Computed values

With r2SCAN meta-GGA, we obtain for Cl6CuNiRb2 in P-3m1, #164 (+1% biaxial strain in the (0001) plane) a volume of 25.2 Å³ per atom.
With r2SCAN meta-GGA, we obtain for Ni5CuSi4 in P4/mmm a volume of 10.9 Å³ per atom.
Calculations on RbZnCoH6 in P312 with DFT (PBEsol) yield a volume of 11.1 Å³ per atom.
With HSE06 hybrid DFT, we obtain for V4C2SnPb in P-6m2 a volume of 13.7 Å³ per atom.
With DFT (PBEsol), we obtain for C4MoNb3 in I4/mmm, #139 a volume of 10.8 Å³ per atom.
With DFT (PBEsol), we obtain for MoNi7 in Fm-3m, #225 (-3% biaxial strain in the (001) plane) a volume of 10.7 Å³ per atom.
With BEEF-vdW, we obtain for NNbTa in P4/nmm, #129 a volume of 13.3 Å³ per atom.
With DFT (PBEsol), we obtain for TiAl3-type Pt3V (-1.5% biaxial strain in the (100) plane) a volume of 14.2 Å³ per atom. Experiment gives unstrained Pt3V (I4/mmm) a volume of 14.58 Å³/atom (diffraction).
Calculations on C5H8O3S2 in P21/c with PET-MAD-S 1.6+D3(BJ) (machine-learned potential) yield a volume of 11.1 Å³ per atom. When it is measured, the volume is 11.37 Å³/atom (150 K, diffraction).
Calculations on Cd2NiO3 in P-3m1, #164 (spins parallel) with DFT-LDA yield a volume of 11.0 Å³ per atom.
Calculations on Na6Sn2Zn in C2/m, #12 with DFT (PBEsol) yield a volume of 27.5 Å³ per atom. Experimentally, it has a volume of 28.26 Å³/atom (293 K, diffraction).
Calculations on Sr2Ti2Sb2OF2 in I4/mmm with r2SCAN meta-GGA yield a volume of 19.7 Å³ per atom.
With r2SCAN meta-GGA, we obtain for cubic CsPbF3 in Pm-3m a volume of 22.6 Å³ per atom. Experiment gives it a volume of 21.77 Å³/atom (diffraction).
With r2SCAN meta-GGA, we obtain for Cr3Mo3Si2 in R-3 (at 5 GPa) a volume of 12.8 Å³ per atom.
Calculations on Ba2WInO6 in Fm-3m with PET-MAD-S 1.6 (machine-learned potential) yield a volume of 14.1 Å³ per atom.
Calculations on In2Pd3Sn3 in R-3m, #166 with r²SCAN+rVV10 yield a volume of 20.2 Å³ per atom.